Computed values

hafnium tungsten oxide (HfWO₄) in Cmmm, (010) slab, 10.4 Å thick by DFT (r2SCAN) => density of states within about 0.2 eV of the Fermi energy 0.648 states/eV per atom
intermetallic Ru₂Rh in Cmcm, (001) slab, 10.7 Å thick by DFT-PBEsol => density of states within about 0.2 eV of the Fermi energy 1.330 states/eV per atom
intermetallic NiAl, (001)-oriented slab, film thickness ~10 Å, plane indexed on the ordered lattice by DFT (r2SCAN) => work function 3.85 eV
MgTe, (001) film, about 12 Å thick, with S for the outermost Te by HSE06@PBE => EA 3.29 eV
MoWSe4 in P-6m2, neutral Se vacancy (next to 3 W), 24-atom cell by HSEsol => calculated largest gap near EF 1.056 eV, calculated highest occupied to lowest unoccupied eigenvalue gap 1.056 eV [experimental value: Mo0.5W0.5Se2 (monolayer, P63/mmc): optical gap = 1.63 eV (monolayer, 12 K, photoluminescence)]
SnPtS2Se2 in Pm, sheet, 1 layer by SevenNet-l3i5+D3(BJ) (machine-learned potential) => heat of formation -0.31 eV atom⁻¹
delta3-MoN, neutral boron interstitial, Mo-rich environment, 32 atoms per supercell by DFT-PBE => energy of formation 3.70 eV
InGaSeTe in C2, (100) surface, 8.4 Å film by DFT (LDA) => ionization energy 5.10 eV
epsilon-FeSi, (001) slab, 4.4 Å thick by DFT-PBEsol (remark: doubtful) => work function 4.74 eV
Ta5NbN6 in Cm, Ru substituting for Ta (site 4 of 4), 1 in 10 by DFT-PBEsol => a 10.39 angstrom, lattice parameter b 5.785 angstrom, length of lattice vector c 5.202 angstrom, avg. dopant–NN distance (6 neighbors) 2.289 angstrom, volume change per atom 0.595 %
GaAl7N8 in Pm by DFT-PBEsol => a 7.371 angstrom, lattice parameter b 3.122 angstrom, length of lattice vector c 7.373 angstrom, lattice angle β of the conventional cell 94.30 degrees
beryllium cadmium mercury selenide (BeCdHgSe₃) in P3m1, (112̄0) slab, 4.1 Å thick by DFT-PBEsol => ionization energy 5.91 eV
scandium indium nitride (ScInN₂) in P2/m by TPSS => CBM effective mass 0.32 m₀
Hf₂GeSiO₈ in I4̄m2, nitrogen incorporated on the oxygen sublattice (next to 1 Si), N doping level: 3.12% by DFT-PBEsol => a 6.643 angstrom, length of lattice vector c 6.114 angstrom, average distance from the dopant site to its nearest neighbor 1.723 angstrom, volume change per atom 0.458 %
SnSi₂Ge₃ in P3m1, (112̄0) slab, 4.0-Å-thick slab passivated with hydrogen by DFT-PBE => EA 2.95 eV
intermetallic LiAuSn₂ in P3̄m1 by DFT (LDA) => density of states within about 0.2 eV of the Fermi energy 0.349 states/eV per atom, mean magnitude of the group velocity on the Fermi surface 10.06 10⁵ m/s, G_VRH 18.13 GPa, VRH Young's modulus 47.84 GPa, C11 72.57 GPa, C12 52.04 GPa
In₂Ga₂BAlAs₆ in Cm by optB88-vdW => heat of formation -0.21 eV atom⁻¹
ZrNbCN in P4/mmm, (110) surface, 4.6 Å film by DFT-PBE => average nearest-neighbor distance ⟨dNN⟩ 2.177 angstrom, slab thickness between the outermost nuclei 2.295 angstrom, minimum interatomic distance 2.101 angstrom
GaNaSi₂O₆ clinopyroxene by DFT-PBEsol => a 9.607 angstrom, lattice parameter b 8.724 angstrom, length of lattice vector c 5.295 angstrom, calculated density 3.848 g/cm^3, average nearest-neighbor distance ⟨dNN⟩ 1.731 angstrom, lattice angle β of the conventional cell 107.7 degrees [experimental value: a = 9.555, b = 8.701, c = 5.269 Å (single crystal, 295 K, single-crystal X-ray diffraction, on the paper's own axes)]
indium gallium aluminum nitride (In₂GaAlN₄) in P3m1 by DFT-PBE => heat of formation -0.32 eV atom⁻¹
magnesium zinc oxide (MgZnO₂) in Cm, (010) slab, 8.3 Å thick by DFT-PBE => ionization energy 5.73 eV
GaIn₅Te₃Se₃, nanosheet by HSE06@PBE (remark: doubtful) => ionization energy 5.95 eV
vanadium tin selenide (VSnSe₄) in P2/m, nanosheet, 1 layer thick by PBE+D3(BJ) => heat of formation -0.33 eV atom⁻¹
Al2O3 in R-3 by DFT-PBEsol => calculated largest gap near EF 5.823 eV, calculated highest occupied to lowest unoccupied eigenvalue gap 5.823 eV [experimental value: Al2O3 (α (sapphire), R-3c): band gap = 8.8 eV]